DFT results

| crystal | space group | case | theory | remark | computed band gap [eV] | expt. |
|---|---|---|---|---|---|---|
| VZn₃ | Pm3̄m, #221 | (111) facet, d_slab = 4.3 Å | AM05 | - | 0.00 | - |
| BiF3 | Pnma | (001) surface, 7.6 Å film | DFT-PBE | - | 4.42 | - |
| Y4Hf3SnO14 | R-3m | - | HSEsol | - | 5.14 | - |
| GeSi₂O₆ | C222, #21 | - | DFT-PBE | - | 4.62 | - |
| TiPtSi₂ | Pmc2₁, #26 | (010) facet, d_slab = 19.9 Å | DFT-PBE | - | 0.00 | - |
| InGaAlAs₃ | P3m1, #156 | (112̄0) facet, d_slab = 4.1 Å | DFT-PBEsol | - | 1.64 | - |
| Cd₃SSeTe | Imm2, #44 | (100) facet, d_slab = 6.6 Å | DFT (r2SCAN) | - | 1.58 | - |
| MoAs₂ | I4/mmm, #139 | (100) facet, d_slab = 8.4 Å | DFT-PBEsol | - | 0.00 | bulk MoAs2 (C2/m): band gap 0 eV (a metal, no gap) |
| PbFCl-type LaOCl | - | (100) facet, d_slab = 4.1 Å | PBE+D3(BJ) | - | 4.73 | - |
| ordered In₀.₅Ga₀.₅P | Cm, #8 | - | DFT-PBEsol | - | 0.66 | In0.5Ga0.5P (phase not stated): band gap 1.8 eV |
| antifluorite Li₂O | - | (110) facet, d_slab = 13.1 Å | vdW-DF-cx | - | 3.62 | bulk Li2O (Fm-3m): optical gap 6.6 eV (optical absorption) |
| Na₃HF₂ | C2/m, #12 | - | HSE06@PBE | - | 5.34 | - |
| VN | F4̄3m, #216 | (110) facet, d_slab = 4.6 Å | DFT (LDA) | - | 0.00 | bulk VN (NaCl type, Fm-3m): band gap 0 eV (a metal, no gap) |
| Mg₂PbO₄ | Fd3̄m, #227 | - | DFT (LDA) | - | 0.68 | - |
| ordered HfS₀.₅SeTe₀.₅ | Pm, #6 | two-dimensional structure, 4 layers thick | PBE+D3(BJ) | - | 0.00 | - |
| In₂NP | P3m1, #156 | (112̄0) facet, d_slab = 7.8 Å | hybrid DFT (HSE06) | - | 1.20 | - |
| LaFe₂Ir₂As₁₂ | C2/m, #12 | - | DFT-PBE | - | 0.00 | - |
| ordered Sn₀.₅Si₀.₅O₂ | Pmn2₁, #31 | (100) facet, d_slab = 4.5 Å | HSE06+D3(BJ) | doubtful: the cell's symmetry or starting geometry may have kept it from a lower structure | 0.77 | - |
| ordered Hf₀.₂₅Zr₀.₂₅Ti₀.₅O₂ | P1, #1 | - | DFT-PBEsol | - | 2.53 | - |
| half-Heusler LiZnN | - | - | MS2 | - | 0.47 | band gap 1.91 eV (at an unstated temperature) |
| Sb4Se3Te3 | Pm | - | hybrid DFT (HSE06) | - | 0.37 | Sb2Se1.5Te1.5 (alloy): optical gap 0.09 eV (optical properties) |
| rutile SnO₂ | - | (001) facet, d_slab = 9.6 Å | vdW-DF-cx | - | 0.63 | bulk SnO2 (rutile, P42/mnm): band gap 3.5 eV |
| Ga₃P₂As | Imm2, #44 | (010) facet, d_slab = 5.8 Å | DFT (LDA) | doubtful: the gap is so narrow that the bands may be crossed or inverted | 0.08 | - |
| rocksalt PbSe | - | (110) facet, d_slab = 8.8 Å | hybrid DFT (HSE06) | - | 1.77 | bulk PbSe (cubic, Fm-3m): band gap 0.27 eV (300 K) |
| Ga8P7Sb | Cm | - | DFT-PBE | - | 0.27 | - |
| YbTe | Fm3̄m, #225 | (001) facet, d_slab = 6.2 Å | DFT (r2SCAN) | doubtful: the gap is so narrow that the bands may be crossed or inverted | 0.03 | bulk YbTe (Fm-3m): band gap 2.0 eV |
| Li₂AgSn | Fm3̄m, #225 | (110) facet, d_slab = 4.5 Å | DFT-PBE | - | 0.00 | - |
| GaAl₂As₂P | Cm, #8 | (010) facet, d_slab = 4.0 Å | HSE06@PBE | - | 2.72 | - |
| YTaC2 | R-3m | (10-10) surface, 5.6 Å film | DFT (LDA) | - | 0.00 | - |
| TaPbSe₂ | P6̄m2, #187 | (112̄0) facet, d_slab = 3.4 Å | r2SCAN+rVV10 | - | 0.00 | bulk TaPbSe2 (P-6m2): band gap 0 eV (a metal, no gap) |
| HfGeSi2O8 | C222 | - | HSE06@PBE | - | 5.44 | - |
| ordered Ge₀.₇₅Si₀.₂₅ | P6₃mc, #186 | - | WC | - | 0.30 | - |